LDA predicts that bridgmanite (MgSiO3) (+1.5% strain along [100], no Poisson relaxation) has a hole mass (harmonic mean over directions) of 1.413 m_e, an energy relative to the unstrained cell of 3.083 meV/atom and a uniaxial stress, positive in tension of 7.846 GPa.
optB88-vdW gives NiPdFe6 (P4/mmm, No. 123) ((001) in-plane biaxial strain of -4.5%) a net magnetic moment of 2.02 μB/atom.
optB88-vdW predicts that ordered W0.5Mo0.5S2 (P-6m2, No. 187) (+2.25% (0001) biaxial strain, out-of-plane dimension fixed) (remark: without LO-TO splitting) has a highest zone-center phonon frequency of 440 cm-1.
HSE06@PBE gives Ga2BiLaO6 (P4/mmm, No. 123) a calculated band gap of 3.90 eV.
PET-OMat-S (machine-learned potential) gives Al3SbAs2 (I-4m2, No. 119) a volume of 25.7 Å³/atom.
LDA predicts that Co3Ru3MoTi (P4mm, No. 99) has a density of states within about 0.2 eV of the Fermi level of 1.170 states/eV per atom.
When BP (cubic, F-43m) is measured, the formation enthalpy is -115.5 kJ/mol (298 K). MACE-MPA-0 (machine-learned potential) predicts that wurtzite BP (P6_3mc, No. 186) (remark: doubtful: it includes the strain energy of another functional's geometry) has a formation energy of -0.39 eV/atom.
MS2 gives an isolated sheet of GeBiSbTe4 (remark: doubtful) an ionization energy of 5.18 eV.
LDA gives SnHfGeSiO8 (P-1, No. 2) a formation energy of -2.70 eV/atom.
PBEsol predicts that YSc (R-3m, No. 166) (at the lattice parameters of CeY) has a density of states within about 0.2 eV of the Fermi level of 2.007 states/eV per atom and a mean Fermi velocity of 2.360 10⁵ m/s.
PBE+D3(BJ) predicts that SbVAs2Cl2 (P-6m2, No. 187) has a largest spin moment on one atom of 0.727 μB.
PBEsol gives V2Ti4CN (P-3m1, No. 164) a density of 5.230 g/cm³, a mean distance to the nearest neighbour of 2.251 Å, a lattice constant a of 2.908 Å, a lattice constant c of 13.85 Å and a mean distance from the V site to its 12 nearest neighbours of 2.856 Å.
PET-OMat-S (machine-learned potential) predicts that MnNiF4 (Cmmm) (-2.4% uniaxial strain along [100]) has a volume of 12.4 Å³/atom.
PBEsol+SOC predicts that B2AlP2Sb (P3m1, No. 156) has a mean electron effective mass of 0.36 m_e.
In the lab, Hf2S (P63/mmc) at ambient pressure shows a = 3.377, c = 11.851 Å (powder, X-ray diffraction) and a density of 11 g/cm³ (x-ray). PBE gives Hf2S (P63/mmc) (at 12 GPa) a lattice constant a of 3.281 Å, a lattice constant c of 11.59 Å, a density of 11.96 g/cm³, a mean distance to the nearest neighbour of 2.568 Å, a shortest distance from Hf to its first shell of neighbours of 2.568 Å and a longest distance from Hf to its first shell of neighbours of 2.568 Å.
PBEsol predicts that ordered Si0.5Ge0.5 (C2/m, No. 12) ((100) in-plane biaxial strain of +1.5%) has a hole mass (harmonic mean over directions) of 0.128 m_e, an energy relative to the unstrained cell of 5.397 meV/atom and a mean in-plane stress, positive in tension of 2.640 GPa.
r²SCAN+SOC gives GaInTe3 (R32, No. 155) (remark: doubtful) a density of states within about 0.2 eV of the Fermi level of 0.058 states/eV per atom.
PET-MAD-S 1.6 (machine-learned potential) predicts that Ba3ZnP2S (P4/mmm) has a lowest optical phonon at the zone centre (negative if imaginary) of 36.97 cm⁻¹.
PBE gives RuCo3Si8 (R-3m) (+2.4% uniaxial strain along [1-100]) a mean transverse strain of -0.871 %.
PET-OMat-S (machine-learned potential) gives a sheet of SnSb2Te4 (remark: without LO-TO splitting) a highest zone-center phonon frequency of 160 cm-1.
PET-OMAD-S (machine-learned potential) gives PtW2Si3 (Cm, No. 8) a formation energy of -0.23 eV/atom.
LDA gives SnVS4 (P3m1, No. 156) a largest spin moment on one atom of 1.115 μB.
PBEsol predicts that Sc2InAl3N6 (Cm) has a volume of 10.1 Å³/atom.
PET-OMat-S+D3(BJ) (machine-learned potential) gives Pb2SiGeN4 (P3m1, No. 156) a volume of 15.6 Å³/atom.
PBEsol gives AlN (Fm-3m, No. 225) ([111] axis strained uniaxially by +2%) a lowest optical phonon at the zone centre (negative if imaginary) of 439.2 cm⁻¹.
In the lab, Cd0.5Zn0.5Se (alloy, F-43m) shows a band gap of 2.1 eV (experimental value quoted from Adachi's 2009 compilation). PBE0 predicts that ordered Cd0.5Zn0.5Se (P-4m2, No. 115) has a calculated smallest direct gap of 2.308 eV.
optB88-vdW gives GeSc2Se2Te2 (P1, No. 1) (remark: doubtful: it includes the strain energy of another functional's geometry) an energy relative to the Imm2 order of 30.03 meV/atom.
CHGNet 0.3.0 (machine-learned potential) predicts that ordered Mg0.5Zn0.5Te (P3m1, No. 156) ((0001) in-plane biaxial strain of +1.2%) has an energy relative to the unstrained cell of 1.453 meV/atom and a mean in-plane stress, positive in tension of 0.600 GPa.
AM05 predicts that Sn3In2O6 (I4/mmm) (on the lattice of Pb3In2O6) has a calculated band gap of 0.26 eV.
LDA predicts that NiAs-type TiTe (remark: doubtful) has a mean Fermi velocity of 2.095 10⁵ m/s.
r2SCAN gives Ti2LaNaO6 (P4/mmm, No. 123) (remark: doubtful) a mean electron effective mass of 0.66 m_e.
rev-vdW-DF2 predicts that marcasite-type RuSb2 (+2% (001) biaxial strain, out-of-plane dimension fixed) has an energy relative to the unstrained cell of 16.57 meV/atom and a mean in-plane stress, positive in tension of 5.627 GPa.